Calculated properties

crystal; space group; system; functional; remark; result; observed
Cs2PdSe8; No. 142; -; RPBE; -; theoretical Eg (direct) 1.30 eV; -
1:2 ordered perovskite barium magnesium tantalum oxide; -; with r2SCAN cell and atomic positions; mTASK; -; theoretical Eg (direct) 4.86 eV; -
LiNb3O8 (lithium triniobate); No. 14; -; PBE0; -; theoretical Eg (direct) 5.55 eV; band gap 3.71 eV (powder, diffuse reflectance)
SmRh2; Fd-3m; -; AM05; -; heat of formation -0.66 eV per atom; formation enthalpy -197 kJ/mol, or -0.679 eV per atom (by direct synthesis calorimetry)
layered lithium cobalt dioxide; -; based on the r²SCAN + U crystal structure; B3LYP; -; theoretical electronic band gap 4.37 eV; -
Tl3AsSe3 (thallium arsenic selenide); No. 160; -; OFR2; -; "elastic stiffness constant C33 30.4 GPa; elastic stiffness constant C44 7.5 GPa; elastic stiffness constant C66 5.8 GPa"; C33 37.2 GPa (acoustic velocity), C44 8.15 GPa (acoustic velocity)
CdCl2-type nickelous chloride; -; -; HSE06 hybrid DFT; in its own antiferromagnetic order; net spin moment 0.00 μB per atom; -
BaAl4Se7; No. 7; using the r2SCAN-rVV10 relaxed structure; r2SCAN+rVV10 with independent particles and HSE06's gap, where absorption reaches 1 per μm; -; theoretical optical band gap energy 3.74 eV; -
wolframite-type MgMoO4; P2/c; -; HSE06+D3; -; cell volume per atom 10.6 Å3/atom; MgMoO4 (C2/m): volume 13.23 Å³/atom (293 K, diffraction)
Si (elemental silicon); -; -; HSE06 hybrid DFT; -; "zone-center TO phonon frequency 528 1/cm; zone-center LO phonon frequency 528 1/cm"; zone-centre TO phonon 520 cm⁻¹ (diamond, single crystal, Raman), zone-centre LO phonon 15.53 THz (diamond)
RbCuZrSe3; No. 63; -; r2SCAN+D4; -; cell volume per atom 25.2 Å3/atom; -
CoS2; Pa-3; -; RPBE; -; spin magnetic moment of Co 0.94 μB; ordered moment 0.9 μB (pyrite, for Co, 2 K)